Q: What does DFT-PBEsol give for Cd6Hg2MgZnSe10 (P1)?
A: The atomic volume is 27.4 Å^3/atom.

Q: What does DFT-PBEsol give for a Ta-on-Hf substitution in a sheet of Hf₂ZrSe₆ (Ta doping level: 25%) (remark: doubtful)?
A: The net spin magnetisation per cell is 0.318 μ_B and the highest spin magnetic moment among all atomic sites is 0.092 μ_B.

Task: estimate the SevenNet-0 (machine-learned potential) result for a neutral vacancy on the S sublattice (site 2 of 6) in WMo₃S₆Se₂ (Cm, monoclinic) (24-atom host supercell, chemical potentials taken from the elemental phases) (remark: doubtful: it includes the strain energy of another functional's geometry).
Answer: E_f 2.80 eV

Task: estimate the BLYP result for a neutral Zr vacancy (4-fold site) in HfZr2TiO8 (I-4) (24-atom cell).
Answer: net spin magnetisation per cell 4 μ_B and highest spin magnetic moment among all atomic sites 0.579 μ_B

Q: What does HSE06@PBE give for m-ZrO₂(001) (10.3-Å-thick slab)?
A: The calculated energy gap is 5.45 eV.
As measured, bulk ZrO2 (P21/c) has a band gap of 5.5 eV.

Q: What does HSE06@PBE give for zincblende MgSe(110) (12.6-Å-thick slab)?
A: The calculated energy gap is 3.69 eV.
When bulk MgSe (zincblende, F-43m) is measured, the band gap is 4.0 eV.

Q: What does DFT-PBE give for the (10-10) surface of NaNbS2 (P63/mmc) (5.9 Å film)?
A: The IP is 4.24 eV.

Task: estimate the r2SCAN+rVV10 result for GaAlSb₂(112̄0) (P3m1, trigonal) (11.0-Å-thick slab) (remark: doubtful: it includes the strain energy of another functional's geometry).
Answer: surface formation energy 0.64 J/m2

Task: estimate the DFT-HSE06 result for an Y-on-Sr substitution in fluorite-type SrF₂ (1/8 substitution) (remark: doubtful: the moment doesn't fit the electron count, so bands are partly filled on this k-mesh).
Answer: calculated max. energy gap near E_F 8.154 eV, calculated E_LUMO − E_HOMO 0.000 eV, net spin magnetisation per cell 0.750 μ_B and highest spin magnetic moment among all atomic sites 0.019 μ_B

Task: estimate the DFT-PBE result for spinel GeFe₂O₄.
Answer: E_f -1.26 eV per atom

Task: estimate the DFT-r2SCAN result for the (100) surface of PNbS4 (I-4) (5.6 Å film) (remark: doubtful: the cells may differ in a second way, such as a distortion that only some of them made, so their differences needn't come from the stated change).
Answer: surface formation energy 0.22 J/m2

Task: estimate the DFT (LDA) result for Fe₂PtPd(110) (Pmmm, orthorhombic) (4.3-Å-thick slab) (remark: doubtful: it includes the strain energy of another functional's geometry).
Answer: surface formation energy 2.17 J/m2

Q: What does DFT-PBEsol give for HfZrGe₂O₈ (P2, monoclinic)?
A: The K_0 is 180 GPa.

Task: estimate the PBE0@PBE result for a 2D sheet of orthorhombic GeSe (1L).
Answer: calculated minimum vertical band gap 2.217 eV
In experiments on GeSe (Pnma), the smallest direct gap is 1.52 eV (nanostructure, 4 layers, diffuse reflectance).

Q: What does DFT (LDA) give for body-centered cubic K(110) (7.4-Å-thick slab)?
A: The N(E) within ~0.2 eV of E_F is 0.788 states/eV per atom.

Q: What does PET-OMat-S (machine-learned potential) give for InGaSb₂ (P3m1, trigonal) (remark: without LO-TO splitting)?
A: The highest-frequency Γ mode without LO–TO splitting is 189 1/cm.